Within MACE-MPA-0 (machine-learned potential), V4Cr3Fe [C2] is found to have a bulk modulus of 224 GPa.
TiSiC2 [P6_3mc] was studied in PET-OMAD-S (machine-learned potential) (remark: without LO-TO splitting), where its top optical phonon equals 785 cm-1.
When unstrained ZnO (adamantine, P63mc) is measured, the band gap is 3.3 eV (300 K). Within evGW0@r2SCAN, body-centered tetragonal zinc monoxide (uniaxial strain ε = +0.8% along [001]) is found to have a calculated band gap of 2.76 eV.
As measured, Ba2CuO2Cl (R-3m) has a = 4.264, c = 28.57 Å (diffraction). Ba2CuO2Cl [R-3m] was studied in DFT-PBEsol, where its lattice constant a equals 4.232 Å, its lattice constant c equals 28.12 Å, its density equals 4.633 g/cm³ and its mean distance to the nearest neighbour equals 2.290 Å.
In3N2P [P3m1] (under uniaxial strain of +3% in the [11-20] direction, other dimensions fixed) was studied in DFT-PBEsol, where its density of states within about 0.4 eV of the Fermi level equals 0.077 states/eV per atom, its energy relative to the unstrained cell equals 7.595 meV/atom and its uniaxial stress, positive in tension equals 4.273 GPa.
Within r2SCAN+D3(BJ)-ATM, Zn3ScAlS6 [R3m] is found to have a volume of 20.0 Å³/atom.
SrCaSb4 [P-1] was studied in HISS (remark: doubtful: it relaxed to a cell whose proportions differ from the given one's by over 8%), where its energy of mixing from SrSb2 and CaSb2 in the P21/m structure equals 7.535 meV/atom.
ScNi5 [F-43m] was studied in HISS (remark: without LO-TO splitting), where its top optical phonon equals 406 cm-1.
Al4N3P [P3m1] (cell parameters taken from Ga4N3P) was studied in DFT-PBEsol, where its density of states within about 0.2 eV of the Fermi level equals 0.060 states/eV per atom.
MgNbRh2 [P4/mmm] was studied in PET-OMat-S (machine-learned potential) (remark: without LO-TO splitting), where its top optical phonon equals 294 cm-1.
In3GaP3As [Cm] (-2.4% biaxial strain in the (001) plane) was studied in PET-MAD-S 1.6 (machine-learned potential), where its lowest optical phonon at the zone centre (negative if imaginary) equals 48.84 cm⁻¹.
CuZnAl4 [I4_1/amd] was studied in DFT (LDA), where its volume equals 16.0 Å³/atom.
HfAuAl [P-6m2] was studied in rev-vdW-DF2, where its density of states within about 0.2 eV of the Fermi level equals 0.496 states/eV per atom and its mean Fermi velocity equals 4.982 10⁵ m/s.
Cs3KAuI2Cl [Pm] (cell parameters taken from Cs3RbAuI2Cl) was studied in DFT-r2SCAN, where its mean distance to the nearest neighbour equals 3.557 Å and its mean distance from the K site to its 6 nearest neighbours equals 3.570 Å.
CoCu5 [P4/mmm] (uniaxial strain ε = +2.25% along [001]) was studied in TASK, where its density of states within about 0.2 eV of the Fermi level equals 0.404 states/eV per atom, its spin polarisation near the Fermi level equals -41.25 % and its largest spin moment on one atom equals 2.013 μB.
Within DFT-HSE06, Ba3SrGe2S8 [Pm] is found to have a calculated smallest direct gap of 3.626 eV.